According to HSE06+D3(BJ), Ge3H10Cl2N2O4 [P-1] (remark: doubtful) has a mh* (harmonic average over directions) of 5.743 mₑ. According to MACE-MPA-0 (machine-learned potential), Ag4InGaB2S8 [C2] has a mean atomic volume of 20.0 Å^3/atom. According to rev-vdW-DF2, 2H-WSe2 [P63/mmc] (+2.25% shear strain between [1-100] and [11-20]) has a calculated Eg of 0.93 eV. Experiment gives unstrained WSe2 (P63/mmc) a band gap of 1.22 eV (indirect). According to DFT (LDA), Y3Sb2Te [P-3m1] has a formation energy per atom of -1.37 eV per atom. According to DSH, In2ZrCl6 [R-3] has a calculated Eg of 4.25 eV. At the r²SCAN0 level, Na3ScCl6 [R3] (on the lattice of Na3LuCl6) shows a calculated Eg of 6.89 eV. According to DFT (r2SCAN), Zn2Hg2S3Te [R3m] has a mean atomic volume of 25.0 Å^3/atom. According to BEEF-vdW, BaSeP2O8 [C2/m] (-3% biaxial strain in the (001) plane) has a mean atomic volume of 13.9 Å^3/atom. According to vdW-DF, BaPtP6 [C2/m] has a lowest optical-branch frequency at the BZ center (negative for an imaginary mode) of 42.55 cm^-1. According to MACE-MPA-0 (machine-learned potential), In5GaP4Sb2 [Pmm2] (-0.8% biaxial strain in the (010) plane) has a strain energy per atom of 1.101 meV atom⁻¹ and an average in-plane stress (σxx + σyy)/2 (tensile > 0) of -0.777 GPa. At the vdW-DF3-opt2 level, Te3Se4 [C2/m] shows a density of states N(E) averaged over approximately EF ± 0.2 eV of 0.145 states/eV per atom. According to r²SCAN+D3(BJ), TiSe2 [P63mc] (+0.8% biaxial strain in the (0001) plane) has a lattice constant a of 3.564 Å, a unit-cell parameter c of 12.24 Å, a density ρ of 5.076 g/cm³, a mean NN distance of 2.552 Å, a minimum first-shell coordination distance d_min of Ti of 2.551 Å and a first-shell Ti bond distance (max.) of 2.556 Å. Measurements on unstrained TiSe2 (hexagonal, P-3m1) find a density of 5.26 g/cm³. According to DFT (r2SCAN), Ag3AsO4 [C2/c] has a calculated minimum direct band gap of 0.732 eV. In experiments on Ag3AsO4 (P-43n), the optical gap is 1.55 eV (from a Tauc plot for direct transitions, at an unstated temperature, by diffuse reflectance, on a powder). According to MVS, Pd3Co2In2 [C2/m] (+3% biaxial strain in the (100) plane, other dimensions held) has a spin polarization P close to the Fermi level of -59.03 % and a largest atomic spin magnetic moment of 2.039 Bohr magnetons. At the DFT-PBEsol level, MnFeGe2 [P4/mmm] (P4/mmm order with 67% unlike pairs) shows a density of states N(E) averaged over approximately EF ± 0.4 eV of 0.821 states/eV per atom, a spin polarization P close to the Fermi level of -29.21 % and a largest atomic spin magnetic moment of 0.815 Bohr magnetons. According to CHGNet 0.3.0 (machine-learned potential), Ta4N5 [I4/m] has a mean atomic volume of 11.4 Å^3/atom.